CdPb4S5 (space group I4/mmm), +1% uniaxial strain along [100] by DFT (LDA) => calculated smallest valence-to-conduction band gap at the same k-point 0.772 eV
Ag2AlFeCl6I2 (space group P1), antiferromagnetic order between adjacent (010) planes by DFT-r2SCAN => maximum local spin moment 3.825 Bohr magnetons, total energy with respect to the ferromagnetically initialised solution -4.40 meV per Fe atom
CsKInBi (space group R3m), 1 GPa by HSE12s => calculated smallest valence-to-conduction band gap at the same k-point 0.994 eV
TiMnIrPt (space group Pmmm) by DFT-r2SCAN (remark: doubtful) => softest optical mode frequency at q = 0 (negative if unstable) 92.12 cm^-1
Ag2Ni5 (space group I4/mmm) by EAM (force field) => arithmetic mean of the Voigt and Reuss shear moduli 39.75 GPa, Hill Young's modulus E_H 106.8 GPa, second-order elastic constant C11 164.6 GPa, second-order elastic constant C12 62.42 GPa, second-order elastic constant C13 107.0 GPa, second-order elastic constant C33 143.4 GPa
HfZrSe10 (space group Amm2), -2.4% biaxial strain in the (001) plane by PET-OMat-S+D3(BJ) (machine-learned potential) => atomic volume 24 Å^3/atom
IrPd2 (space group I4/mmm), 4 GPa by DFT-HSE06 => near-Fermi-level density of states (DOS, window half-width ≈ 0.2 eV) 1.084 states/eV per atom, average electron speed at the Fermi level 5.209 10⁵ m/s
dibarium ferrite (space group P4/mmm), ↑↓↑↓ spin order by DFT-HSE06 (remark: doubtful) => energy relative to the FM-initialized state -223.8 meV per Fe atom
NiMoSb2 (space group P6_3/mmc) by DFT-r2SCAN => formation enthalpy 0.0 eV/atom
selenium(IV) oxide (space group P2_12_12_1), +1.2% shear, axes [100] and [001] by HSE06+D3 => average nearest-neighbor distance 1.669 Å, shortest O–neighbor distance in the first coordination shell 1.614 Å, longest center-to-vertex distance in the O coordination polyhedron 1.842 Å
La2BiAs (space group P4/mmm), 1 GPa by SCAN+rVV10 => near-Fermi-level density of states (DOS, window half-width ≈ 0.2 eV) 0.084 states/eV per atom
Zr2MnIn (space group P4/mmm) by RPA@PBEsol (remark: doubtful: it includes the strain energy of another functional's geometry) => formation enthalpy -0.2 eV/atom
CoNi3Cu4 (space group I4/mmm), at 15 GPa by DFT-HSE06 => net spin moment 0.5 μB per atom
Ir8Li3ZnGe4 (space group I4/mmm), keeping the Co8Li3ZnGe4 lattice by DFT-PBEsol => near-Fermi-level density of states (DOS, window half-width ≈ 0.4 eV) 0.177 states/eV per atom, arithmetic mean of the Voigt and Reuss shear moduli 180.6 GPa, Hill Young's modulus E_H 477.7 GPa, second-order elastic constant C11 688.7 GPa, second-order elastic constant C12 338.9 GPa, second-order elastic constant C13 306.9 GPa
MoCo2IrSi5 (space group Cm) by DFT-PBEsol => atomic volume 14 Å^3/atom
BaLuP2O8 (space group P-3m1), 4 GPa by DFT-r2SCAN => near-Fermi-level density of states (DOS, window half-width ≈ 0.4 eV) 0.752 states/eV per atom
cesium vanadium trichloride (space group P6_3/mmc), +1.5% (0001) biaxial strain by N12 (remark: doubtful: the run may have ended in a false, metastable or unconverged electronic or spin state) => atomic volume 28 Å^3/atom [experiment: unstrained CsVCl3 (P63/mmc): volume 26.79 Å³/atom (diffraction)]
SrPtO3 (space group P63/mmc) by DFT-PBEsol => atomic volume 14 Å^3/atom
BaNiCu2 (space group R3m), +1% biaxial strain in the (0001) plane by DFT-HSE06 => calculated E_gap 0.0 eV
CuSn6Sb2 (space group P-62m) by DFT (LDA) (remark: doubtful: it includes the strain energy of another functional's geometry) => formation enthalpy 0.1 eV/atom
carbon dioxide (space group Pnma), input geometry: Pna21, No. 33 by SevenNet-l3i5+D3(BJ) (machine-learned potential) (remark: doubtful: it relaxed to a cell whose proportions differ from the given one's by over 8%) => atomic volume 14 Å^3/atom [experiment: CO2 (Pa-3): volume 14.82 Å³/atom (150 K, diffraction)]
MnSeO4 (space group Cmcm), -0.75% biaxial strain in the (001) plane by CHGNet 0.3.0 (machine-learned potential) => atomic volume 14 Å^3/atom [experiment: unstrained MnSeO4 (Pnma): volume 13.39 Å³/atom (diffraction)]
Sr2Ge3S8 (space group C2/m) by DFT-r2SCAN => calculated smallest valence-to-conduction band gap at the same k-point 0.779 eV
ordered HgS0.75Se0.25 (space group P3m1) by SevenNet-l3i5 (machine-learned potential) => arithmetic mean of the Voigt and Reuss shear moduli 12.84 GPa, Hill Young's modulus E_H 35.30 GPa, second-order elastic constant C11 64.79 GPa, second-order elastic constant C12 41.14 GPa, second-order elastic constant C13 33.94 GPa, second-order elastic constant C33 73.52 GPa
ZrPt3Se5Te3 (space group P3m1), +1.5% shear, axes [11-20] and [1-100] by DFT-HSE06 => calculated E_gap 0.0 eV
Ga5NAs3P (space group R3m) by DFT-r2SCAN => calculated E_gap 0.0 eV
Pb2SnCdTe4 (space group R-3m) by N12-SX => calculated E_gap 0.5 eV
Cd5HgS5Te (space group P3m1), 2 GPa by MS0 => atomic volume 26 Å^3/atom
C4H6O2 (space group Fdd2) by r²SCAN+D3(BJ) (remark: doubtful) => hole effective mass (harmonic mean over directions) 4.709 m_0
ordered W0.5Mo0.5O3 (space group P3m1), P3m1 ordered phase, 33% dissimilar pairs by DFT-HSE06 => energy per atom referenced to the R3m atomic arrangement -0.688 meV per atom
Y3P2 (space group R-3m) by MACE-MPA-0 (machine-learned potential) => formation enthalpy -1.3 eV/atom
YGeTaO6 (space group P-31m) by DFT-HSE06 => D_calc 6.614 g cm⁻³, average nearest-neighbor distance 1.971 Å, a-axis lattice constant 5.105 Å, lattice parameter c 9.754 Å